Zn6O4SeS [P-3m1] was studied in PBEsol, where its mass per unit volume equals 6.543 g/cm³, its nearest-neighbor distance averaged over all atoms equals 2.235 Å, its length of lattice vector a equals 3.233 Å, its lattice parameter c equals 15.91 Å and its average distance from the Zn site to the atoms in its nearest-neighbour shell equals 2.243 Å.
Within PBE, Sr2BiNbO6 [P4/mmm] (remark: doubtful: it includes the strain energy of another functional's geometry) is found to have a ΔHf of -2.24 eV per atom.
Within PBE, LuYCo8C8 [P-4m2] is found to have a length of lattice vector a of 4.809 Å and a lattice parameter c of 7.080 Å.
Within r²SCAN, Zn4InScO7 [P63/mmc] ((0001) biaxial strain, ε = +1%) is found to have an atomic volume of 12.6 Å^3/atom.
Within r²SCAN, arsenopyrite FeAsS ((100) biaxial strain, ε = -1.5%) (remark: doubtful) is found to have a me* of 2.43 m₀.
CuPt-ordered GaAs0.5Sb0.5 [R3m] ((0001) biaxial strain, ε = -1.5%) was studied in PET-OMat-S (machine-learned potential), where its E(ε) − E(0) equals 4.494 meV per atom and its ⟨σ∥⟩ (tension positive) equals -1.811 GPa.
Within PBEsol, PbSiGe2 [P3m1] (-2.25% uniaxial strain along [11-20]) is found to have an average lateral strain of 0.542 %.
cubic double perovskite Sr2MgMoO6 (at p = 7.5 GPa) was studied in PBE, where its atomic volume equals 12.0 Å^3/atom. When Sr2MgMoO6 (P-1) at ambient pressure is measured, the volume is 12.27 Å³/atom (diffraction).